Simulation summary

With r2SCAN meta-GGA, we obtain for Pt [Fm-3m] a volume of 15.3 Å³ per atom. As measured, it has a volume of 15.09 Å³/atom (diffraction).

Calculations on Ga$_{3}$AlIn$_{4}$N$_{7}$P [Pm] ((001) in-plane biaxial strain of +4.5%) with DFT (PBE) yield a lattice constant a of 8.497 Å, a lattice constant b of 3.611 Å, a lattice constant c of 8.063 Å, a density of 5.540 g/cm³, a mean distance to the nearest neighbour of 2.078 Å and a shortest distance from P to its first shell of neighbours of 2.304 Å.

Calculations on Al$_{2}$YN$_{3}$ [P3m1] with DFT (PBEsol) yield a lowest optical phonon at the zone centre (negative if imaginary) of 76.48 cm⁻¹.

Calculations on VTaO$_{4}$ [P2$_{1}$/c] with MACE-MPA-0 (machine-learned potential) yield a shear modulus (Hill average) of 92.86 GPa, a Young's modulus (Hill average) of 241.5 GPa, a Poisson's ratio (Hill average) of 0.300, a longitudinal speed of sound in a polycrystal of 6.771 km/s, a transverse speed of sound in a polycrystal of 3.617 km/s and an elastic Debye temperature of 532.4 K.

Calculations on BaBeS2 [P3m1] with DFT (PBEsol) (remark: without LO-TO splitting) yield a top optical phonon of 577 cm⁻¹.

With EAM (force field), we obtain for Zr3Ag [Pm-3m] (-1.5% biaxial strain in the (001) plane, other dimensions held) an energy relative to the unstrained cell of 6.544 meV/atom and a mean in-plane stress, positive in tension of -3.329 GPa.

With PET-MAD-S 1.6 (machine-learned potential), we obtain for Nb$_{2}$TaC$_{3}$ [Immm] a volume of 11.3 Å³ per atom.

Calculations on BiSbTe3 [Cc] (at 1 GPa) with HSE06@PBE (remark: doubtful: the k-points may have missed a band edge, or a crossing of bands) yield a computed band gap of 0.37 eV.

With r2SCAN meta-GGA, we obtain for Mg$_{3}$SeTe$_{2}$ [Imm2] a density of 3.634 g/cm³, a mean distance to the nearest neighbour of 2.653 Å, a lattice constant a of 4.446 Å, a lattice constant b of 13.35 Å, a lattice constant c of 6.267 Å and a mean distance from the Mg site to its 4 nearest neighbours of 2.724 Å.

Calculations on Al$_{3}$GaZn$_{2}$O$_{8}$ [Cm] (ε_[001] = -2%, uniaxial) with DFT-LDA yield a computed band gap of 2.14 eV.

With DFT (PBEsol), we obtain for Hf3Nb5N8 [Fmm2] (-1.5% biaxial strain in the (001) plane) a longest distance from N to its first shell of neighbours of 2.228 Å and a strain normal to the (001) plane of 1.002 %.

With DFT (PBE), we obtain for K2NiF4-type VSr$_{2}$O$_{4}$ a lattice constant a of 3.837 Å, a lattice constant c of 12.78 Å, a density of 5.120 g/cm³ and a mean distance to the nearest neighbour of 2.115 Å. Experimentally, VSr2O4 (I4/mmm) has a = 3.835, c = 12.565 Å (tetragonal K2NiF4-type, ceramic, powder diffraction).

With DFT (PBEsol), we obtain for MoW$_{2}$O$_{9}$ [Cmmm] ((010) in-plane biaxial strain of -4.5%) a lattice constant a of 7.074 Å, a lattice constant b of 12.99 Å, a lattice constant c of 3.631 Å, a density of 6.046 g/cm³, a mean distance to the nearest neighbour of 1.849 Å and a shortest distance from O to its first shell of neighbours of 1.816 Å.

Calculations on AlGaO$_{3}$ [R$\bar{3}$] with HSE06@PBE yield a computed band gap of 5.88 eV. In the lab, AlGaO3 (alloy, R-3c) shows a band gap of 6.45 eV (film, XPS energy-loss onset).

With PBE+D3(BJ), we obtain for Mo$_{2}$W$_{2}$S$_{3}$Se$_{5}$ [P3m1] ((0001) in-plane biaxial strain of -1%) a mean electron mass of 0.54 electron masses.

With WC, we obtain for PtCu4 [R-3m] (+1% biaxial strain in the (0001) plane) a volume of 12.5 Å³ per atom.

Calculations on SnGeO$_{4}$ [Cmmm] with PET-MAD-S 1.6 (machine-learned potential) yield a volume of 10.7 Å³ per atom.

Calculations on SnHfSrBaO$_{6}$ [P4$_{2}$/mmc] with DFT (PBEsol) yield an elastic constant C33 of 319.0 GPa and an elastic constant C44 of 88.09 GPa.

With DFT (PBE), we obtain for Fe$_{3}$Y [R$\bar{3}$m] ((0001) in-plane biaxial strain of +1.6%) a strain normal to the (0001) plane of -0.984 %.

With PET-OMAD-S (machine-learned potential), we obtain for CsCl-type PdAl (ε_[110] = -1.6%, uniaxial) an energy relative to the unstrained cell of 1.690 meV/atom and a uniaxial stress, positive in tension of -2.329 GPa.

With SevenNet-l3i5 (machine-learned potential), we obtain for SnSi$_{5}$C$_{6}$ [P3m1] a bulk modulus of 208 GPa.

With PBE+SOC, we obtain for SnGeSe$_{2}$ [R$\bar{3}$m] (remark: doubtful: the gap is so narrow that the bands may be crossed or inverted) a computed band gap of 0.14 eV.

Calculations on Na$_{2}$O [Fm$\bar{3}$m] (+4.5% shear deformation between [001] and [110]) with optB88-vdW yield an energy relative to the unstrained cell of 3.142 meV/atom and a shear stress of 1.458 GPa.

Calculations on simple cubic Sn with PET-OMat-S (machine-learned potential) yield a volume of 29.4 Å³ per atom. In the lab, Sn (I41/amd) shows a volume of 27.05 Å³/atom (diffraction).

With PET-MAD-S 1.6+D3(BJ) (machine-learned potential), we obtain for cubic double perovskite TaBiBa$_{2}$O$_{6}$ (ε_[001] = -0.75%, uniaxial) a lowest optical phonon at the zone centre (negative if imaginary) of -146.9 cm⁻¹.

With GFN1-xTB (tight binding), we obtain for Ge$_{3}$Si$_{7}$ [Cm] (ε_[010] = -0.8%, uniaxial) (remark: doubtful: the gap is so narrow that the bands may be inverted) a hole mass (harmonic mean over directions) of 0.236 m_e.

Calculations on ZnGeCSe [I2$_{1}$2$_{1}$2$_{1}$] (under 20 GPa) with DFT (PBEsol) yield a lattice constant a of 4.623 Å, a lattice constant b of 4.923 Å, a lattice constant c of 10.09 Å, a density of 6.621 g/cm³, a mean distance to the nearest neighbour of 2.006 Å and a shortest distance from Ge to its first shell of neighbours of 1.875 Å.

Calculations on Co$_{2}$LiNaO$_{4}$ [Pmm2] with PET-OMAD-S (machine-learned potential) yield a lowest optical phonon at the zone centre (negative if imaginary) of -71.57 cm⁻¹.

Calculations on Li4TaCo3O8 [R-3m] (-4.5% uniaxial strain along [0001]) with CHGNet 0.3.0+D3(BJ) (machine-learned potential) yield an energy relative to the unstrained cell of 5.639 meV/atom and a uniaxial stress, positive in tension of -4.492 GPa.

Calculations on Ta$_{3}$ZrSi$_{4}$ [Pmm2] (under 3 GPa) with DFT (PBEsol) (remark: doubtful: the cell's symmetry or starting geometry may have kept it from a lower structure) yield a density of states within about 0.2 eV of the Fermi level of 0.446 states/eV per atom.

Calculations on cubic TiPbO$_{3}$ [Pm$\bar{3}$m] (Pmmm initial structure) with MACE-MPA-0 (machine-learned potential) yield a shear modulus (Hill average) of 89.14 GPa, a Young's modulus (Hill average) of 228.8 GPa, an energy relative to the P4mm structure of 47.41 meV/atom, a Poisson's ratio (Hill average) of 0.283, a longitudinal speed of sound in a polycrystal of 6.067 km/s and a transverse speed of sound in a polycrystal of 3.335 km/s. As measured, TiPbO3 (P4mm) has a Young's modulus of 81 GPa (298 K). As measured, TiPbO3 (phase not stated) has a Poisson's ratio of 0.2 (approximate, ceramic with TiPbO3 main phase).

With DFT (PBE), we obtain for Mn3RuSn4 [R3] (at 4 GPa) a volume of 16.9 Å³ per atom.